W$_{4}$S$_{5}$Se$_{3}$ [P3m1], biaxial ε$_{∥}$ = -1.5%, (0001) plane
functional: DFT (LDA)
computed band gap: 0.73 eV

CuAlO$_{2}$ [R$\bar{3}$m]
functional: DFT-PBEsol
frequency of the lowest Γ-point optical mode (negative values denote imaginary frequencies): -124.1 cm-1

β-quartz SiO$_{2}$, uniaxial strain ε = +3% along [0001]
functional: DFT-PBEsol
electron effective mass m*: 0.51 m0
lab value: SiO2 (amorphous): electron mass = 0.5 m_e (film, tunnelling effective mass, thermally grown thin oxide, Fowler-Nordheim tunnelling)

CoPtAl2 [P4/mmm], +2% biaxial strain in the (001) plane
functional: RPBE
net magnetization: 0.18 μB per atom

VSe$_{2}$, nanosheet, uniaxial strain ε$_{xx}$ = +3%, x ∥ shortest lattice vector
functional: DFT-PBE
D(E) averaged from about 0.2 eV below to about 0.2 eV above E$_{F}$: 0.483 states/eV per atom
spin polarisation near the Fermi level: 0.64 %
max. atomic spin moment m$_{s}$: 0.836 Bohr magnetons
E$_{strain}$: 5.034 meV atom⁻¹
uniaxial stress (tension positive): 1.733 N/m

Mo$_{4}$S$_{3}$Se$_{5}$ [P3m1], P3m1 atomic arrangement with 10% mixed pairs
functional: DFT (LDA)
volume per atom: 18.6 Å3/atom

Fe$_{9}$CoPd$_{2}$ [P4/mmm]
functional: EAM (force field)
remark: without LO-TO splitting
highest phonon wavenumber at q = 0 (without LO–TO splitting): 308 cm-1

MgCdZnO3 [Cm], at 8 GPa
functional: DFT-PBEsol
a-axis lattice constant: 10.91 angstrom
lattice parameter b: 3.258 angstrom
lattice constant c: 4.618 angstrom
mass density: 5.577 g/cc
mean NN distance: 1.967 angstrom

Cd$_{2}$ZnS$_{3}$ [C2], biaxial ε$_{∥}$ = -1%, (001) plane
functional: Stillinger-Weber (force field)
E$_{strain}$: 1.671 meV atom⁻¹
mean biaxial stress (tension positive): -1.188 GPa

NiCu2 [Fm-3m]
functional: RPBE
B$_{0}$: 125 GPa

Ti$_{2}$SnO$_{6}$ [C2]
functional: PBE0
computed lowest direct band-gap energy E$_{dir}$: 6.080 eV

chalcopyrite MgSiN2 [I-42d]
functional: TPSS
computed lowest direct band-gap energy E$_{dir}$: 3.784 eV
lab value: MgSiN2 (Pna21): smallest direct gap = 6.35 eV (film, optical transmittance)